Simulation summary

| Crystal | Symmetry | Method | Volume [Å^3/atom] | experiment |
|---|---|---|---|---|
| ordered Cd0.75Hg0.25S0.25Se0.75 | R3m | PET-OMat-S+D3(BJ) (machine-learned potential) | 28.0 | - |
| ZnSnSb2 | I-42d | PET-OMAD-S (machine-learned potential) | 30.9 | - |
| NbTi2HfN4 | C2/m | PET-OMat-S (machine-learned potential) | 10.5 | - |
| Hf4CN3 | Cmmm | PET-OMAD-S (machine-learned potential) | 11.6 | - |
| Fe (elemental iron) | Im-3m | MACE-MPA-0 (machine-learned potential) | 11.9 | volume = 11.73 Å³/atom (diffraction) |
| ordered Nb4NiSn0.5Si0.5 | P422 | SevenNet-0 (machine-learned potential) | 17.0 | - |
| Al6PtNiCo2Rh2 | Imm2 | PET-OMat-S (machine-learned potential) | 12.9 | - |
| tetradymite-type Bi2Se2Te | - | PET-OMAD-S+D3(BJ) (machine-learned potential) | 28.2 | volume = 29.43 Å³/atom (diffraction) |
| In2Pt | Fm-3m | PBEsol | 21.6 | volume = 21.48 Å³/atom (diffraction) |
| rhombohedral sodium metaniobate | R3c | PBEsol | 11.9 | volume = 11.93 Å³/atom (84 K, diffraction) |
| Sc2GaBN4 | Aem2 | MACE-MPA-0 (machine-learned potential) | 11.0 | - |
| TiSiO4 (titanium orthosilicate) | C2 | PBE | 21.1 | - |